Computed values

- Mg2HgTe3 (space group I-4m2): r²SCAN+rVV10 atomic volume 33.8 A^3/atom
- zinc-blende InAs (space group F-43m): HSE06+D3 atomic volume 27.3 A^3/atom [expt.: volume = 27.79 Å³/atom (diffraction)]
- AuCuDy (space group I4mm, tetragonal): PBEsol atomic volume 18.6 A^3/atom
- AcBaH4 (space group P4/mmm, tetragonal): r2SCAN atomic volume 18.8 A^3/atom
- ordered Hf0.5Ti0.5N (space group R-3m, rhombohedral): PBEsol atomic volume 10.4 A^3/atom
- AlCu6Si (space group Pmm2, orthorhombic): r2SCAN atomic volume 11.9 A^3/atom
- Au6Ge6Li4Rh (space group Im-3m, cubic): r2SCAN atomic volume 16.8 A^3/atom
- CsLa3SrTe10 (space group I4mm, tetragonal), spin-restricted: rev-vdW-DF2 atomic volume 34.1 A^3/atom
- Ag6GeO4(SO4) (space group I41/amd): r²SCAN+rVV10 atomic volume 13.7 A^3/atom [expt.: volume = 14.42 Å³/atom (diffraction)]
- NbO7Y3 (space group C2221, orthorhombic): HSE06 atomic volume 13.2 A^3/atom
- LiTaIrAl (space group F-43m): r2SCAN atomic volume 14.4 A^3/atom
- Cu4Ga4P12Se4Si7 (space group P1, triclinic): HSE06 atomic volume 19.4 A^3/atom
- Al4Bi2O9 (space group Pbam, orthorhombic): r2SCAN atomic volume 11.9 A^3/atom [expt.: volume = 11.90 Å³/atom (diffraction)]
- BNSc3 (space group R-3m, rhombohedral): PBEsol atomic volume 14.7 A^3/atom
- Bi2Sb2C3H6Te5Cl2 (space group P1, triclinic): rev-vdW-DF2 atomic volume 22.4 A^3/atom
- Ag2O10PTi2V (space group Pna21, orthorhombic): r²SCAN+rVV10 atomic volume 13.1 A^3/atom
- KSr2Ta3O9 (space group P-3m1): r2SCAN atomic volume 13.0 A^3/atom
- CsScSe2 (space group R-3m): r²SCAN+rVV10 atomic volume 28.7 A^3/atom
- Ba3MoN4 (space group P-421c, tetragonal): r2SCAN atomic volume 19.9 A^3/atom
- In2Si2O7 (indium disilicate) (space group P21/c, monoclinic): r²SCANh atomic volume 11.8 A^3/atom [expt.: In2Si2O7 (C2/m): volume = 11.89 Å³/atom (300 K, diffraction)]
- MoNTc6 (space group R-3, rhombohedral): r2SCAN atomic volume 13.3 A^3/atom
- PtSSi (space group Pmn21, orthorhombic): r²SCAN+rVV10 atomic volume 16.7 A^3/atom
- BaCd17Pb (space group R3m, rhombohedral): r2SCAN atomic volume 23.9 A^3/atom
- BeTe2Zn (space group R3m, rhombohedral): r²SCAN+rVV10 atomic volume 25.3 A^3/atom
- CdO3Zn2 (space group Cmc21, orthorhombic): HSE06+D3 atomic volume 12.9 A^3/atom
- BO4W (space group Amm2, orthorhombic): r2SCAN atomic volume 9.7 A^3/atom
- AgAsMg (space group F-43m, cubic): r2SCAN atomic volume 20.0 A^3/atom [expt.: volume = 20.25 Å³/atom (diffraction)]
- ScTe3Zr (space group R3m, rhombohedral): r2SCAN atomic volume 30.6 A^3/atom
- AlO6Ta2 (space group P42/mnm, tetragonal): r²SCAN+rVV10 atomic volume 10.6 A^3/atom
- NO3Sc4 (space group R-3m, rhombohedral): r2SCAN atomic volume 11.1 A^3/atom
- RbNi2CoO6 (space group C2/m): r²SCAN+U atomic volume 13.5 A^3/atom
- BiLiO2 (space group C2/c, monoclinic): r²SCANh atomic volume 15.2 A^3/atom [expt.: BiLiO2 (Ibam): volume = 14.51 Å³/atom (diffraction)]